Computed values

crystal; symmetry; theory; result; expt.
RbSn2Br5; I4/mcm, tetragonal; BEEF-vdW; "lattice constant a 8.739 Å; lattice constant c 15.324 Å"; a = 8.433, c = 14.735 Å (tetragonal, (NH4)Pb2Br5 type, 295 K, neutron powder diffraction)
PbFeO(BO3); Pnma, orthorhombic; r2SCAN; "lattice constant a 7.074 Å; lattice constant b 5.977 Å; lattice constant c 8.370 Å"; a = 6.984, b = 5.974, c = 8.345 Å (diffraction, on the paper's own axes)
YAuGe; P63mc, hexagonal; optB86b-vdW; "lattice constant a 4.441 Å; lattice constant c 7.270 Å"; a = 4.406, c = 7.301 Å (single crystal, 295 K, single-crystal X-ray diffraction)
vacancy-ordered double perovskite Rb2TeBr6; -; RPBE; lattice constant a 11.634 Å; a = 10.774 Å (synchrotron powder X-ray diffraction)
full-Heusler Pd2TiSn; -; vdW-DF-cx; lattice constant a 6.388 Å; a = 6.335 Å (cubic MnCu2Al-type full Heusler, 300 K, powder XRD)
marcasite FeTe2; Pnnm; r²SCANh; "lattice constant a 5.235 Å; lattice constant b 6.253 Å; lattice constant c 3.884 Å"; a = 5.29, b = 6.27, c = 3.86 Å (on the paper's own axes)
NiWO4; P2/c, monoclinic; PBE+U; "lattice constant a 4.685 Å; lattice constant b 5.751 Å; lattice constant c 4.985 Å; cell angle β 90.28 degrees"; a = 4.599, b = 5.664 Å (monoclinic wolframite, 300 K, powder XRD, on the paper's own axes)
Be; P63/mmc, hexagonal; vdW-DF3-opt2; "lattice constant a 2.257 Å; lattice constant c 3.546 Å"; a = 2.285, c = 3.581 Å (hcp, 291 K)